Calculated properties

Calculations on titanium diselenide (space group P4$_{2}$/mnm) with GGA-PBEsol yield an atomic volume of 21.9 A^3/atom. Measurements on TiSe2 (P-3m1) find a volume of 21.80 Å³/atom (diffraction).

Calculations on CrB-type niobium monoboride with PET-OMAD-S (machine-learned potential) yield an atomic volume of 11.2 A^3/atom. When it is measured, the volume is 11.39 Å³/atom (diffraction).

With rev-vdW-DF2, we obtain for ZrW2S5Se (space group Cm) an atomic volume of 20.1 A^3/atom.

Calculations on CaHOF (space group R3m) (-0.8% biaxial strain in the (0001) plane) with SevenNet-l3i5 (machine-learned potential) yield an atomic volume of 13.8 A^3/atom.

With r2SCAN+SOC, we obtain for ZrTaRu (space group I4mm) an atomic volume of 17.7 A^3/atom.

Calculations on CaMgPO$_{4}$F (space group C2/c) with r2SCAN+D4 yield an atomic volume of 11.3 A^3/atom.

With MS-PBEl, we obtain for NbZn$_{2}$ (space group P6/mmm) an atomic volume of 15.2 A^3/atom. Experimentally, NbZn2 (P63/mmc) has a volume of 15.02 Å³/atom (diffraction).

With r2SCAN+rVV10, we obtain for SrCr$_{2}$C$_{2}$ (space group I4/mmm) (+1% biaxial strain in the (001) plane) an atomic volume of 14.5 A^3/atom.

With HSE, we obtain for A15 V$_{3}$Sb an atomic volume of 14.5 A^3/atom. In the lab, it shows a volume of 14.71 Å³/atom (diffraction).

With PET-OMat-S (machine-learned potential), we obtain for Sc$_{3}$ZrTi$_{2}$Co$_{6}$ (space group Cmmm) an atomic volume of 14.8 A^3/atom.

With HSE, we obtain for AlIn$_{3}$O$_{4}$F$_{4}$ (space group P3m1) an atomic volume of 14.3 A^3/atom.

Calculations on AlB2-type zirconium diboride with PET-MAD-S 1.6 (machine-learned potential) yield an atomic volume of 10.3 A^3/atom. Measurements on ZrB2 (P6/mmm) find a volume of 10.18 Å³/atom (diffraction).

Calculations on Hg4 S1 Se1 Te2 (space group R3m, no. 160) with MACE-MPA-0 (machine-learned potential) yield an atomic volume of 33.1 A^3/atom.

Calculations on VNb$_{2}$ (space group Cmmm) with r²SCAN yield an atomic volume of 16.5 A^3/atom.

With HSE, we obtain for nickel disilicide (space group Pnnm) an atomic volume of 13.3 A^3/atom. Experiment gives NiSi2 (Fm-3m) a volume of 13.17 Å³/atom (diffraction).

With r²SCAN, we obtain for C15 NbCr$_{2}$ (space group Fd$\bar{3}$m) (+2.4% uniaxial strain along [110]) an atomic volume of 13.9 A^3/atom. Experimentally, unstrained NbCr2 (Fd-3m) has a volume of 14.13 Å³/atom (diffraction).

With HSE, we obtain for KMg$_{4}$SbBi$_{2}$ (space group P4/mmm) (+0.8% uniaxial strain along [001]) an atomic volume of 31.7 A^3/atom.

Calculations on BaWSe$_{4}$ (space group I4$_{1}$/a) with r²SCAN yield an atomic volume of 32.7 A^3/atom.

Calculations on Hf$_{5}$Mo (space group Cmmm) with r²SCAN yield an atomic volume of 21.1 A^3/atom.

With B3LYP, we obtain for rock-salt lead selenide an atomic volume of 31.2 A^3/atom. In the lab, it shows a volume of 28.67 Å³/atom (298 K, diffraction).

Calculations on RbK2P (space group Fm-3m) with r2SCAN+D3(BJ) yield an atomic volume of 30.5 A^3/atom.

With HSE12s+SOC, we obtain for Ge$_{3}$Si$_{4}$C$_{7}$ (space group R3m) an atomic volume of 10.9 A^3/atom.

With GGA-PBEsol, we obtain for Cu3Au-type Mn$_{3}$Ge (-1.2% uniaxial strain along [001]) an atomic volume of 11.6 A^3/atom.

Calculations on Li2SrSe2 (space group P-3m1) with PET-MAD-S 1.6 (machine-learned potential) yield an atomic volume of 23.2 A^3/atom.